Calculated properties

r²SCAN gives orthorhombic MgScO(BO<sub>3</sub>) (Pnma) a magnetic moment of 0.0 μB/atom.
r²SCAN+rVV10 predicts that Ag8Cd3InCmSn3Te12S4 (Pm) (remark: the magnetic order is undecided) has a largest local moment of 6.66 Bohr magnetons, a magnetization of 0.08 T and a lowest energy among non-FM spin configurations, referenced to FM of -1 meV per magnetic atom.
HSE06 gives 9R-elemental silicon (R-3m) a calculated VBM–CBM gap of 1.1 eV. In the lab, Si (phase not stated) shows a band gap of 1.12 eV (near room temperature).
r²SCAN+rVV10 predicts that AgScTe2 (P3m1) has a magnetic moment of 0.0 μB/atom.
r²SCAN predicts that the (100) surface of Na2BeSiSe4 (C2) has a surface energy σ of 0.3 J m⁻².
HSE06 gives tetragonal HfGe<sub>2</sub>Si (I-42d) a calculated VBM–CBM gap of 0.0 eV.
vdW-DF3-opt2 gives rhombohedral Al<sub>2</sub>S<sub>3</sub> (dialuminum trisulfide) (R3m) a sliding barrier ΔE<sub>slide</sub> of 2.04 meV Å⁻² and a sliding barrier ΔE<sub>slide</sub> (larger value if there are two inequivalent gaps) of 2.04 meV Å⁻².
evGW0 from r²SCAN predicts that tetragonal Li<sub>2</sub>CaTiO<sub>4</sub> (I-42m) has a smallest direct gap from eigenvalue self-consistent GW0 of 7.84 eV.
r²SCAN predicts that the (010) surface of Ta3O6N (Cm) has a surface energy σ of 1.1 J m⁻².
r²SCAN+rVV10 predicts that monoclinic CsLa<sub>4</sub>InTe<sub>4</sub> (P2/m) has a magnetic moment of 0.0 μB/atom.
r²SCAN gives monoclinic RbZn<sub>2</sub>VMoO<sub>8</sub> (C2/c) an E<sub>form</sub> of -2.1 eV/atom.
HSE06 predicts that rhombohedral BaPbF<sub>6</sub> (barium hexafluoroplumbate(IV)) (R-3) has a calculated VBM–CBM gap of 5.4 eV.
HSE06 gives rhombohedral B<sub>6</sub>PoO<sub>12</sub> (R-3) a calculated direct gap E<sub>g</sub>^dir of 3.57 eV and a calculated energy gap including spin-orbit interaction of 3.62 eV.
r²SCAN predicts that monoclinic lithium boronitride has a cell volume per atom of 9 Å³ per atom. Experiment gives Li3BN2 (P42/mnm) a volume of 9.45 Å³/atom (diffraction).
HSE06 gives triclinic Hg<sub>2</sub>Mo<sub>3</sub>I<sub>8</sub> (P-1) a calculated VBM–CBM gap of 2.3 eV.
r²SCAN predicts that the (021) face of orthorhombic HfGeSi (Cmcm) has a surface energy σ of 1.1 J m⁻².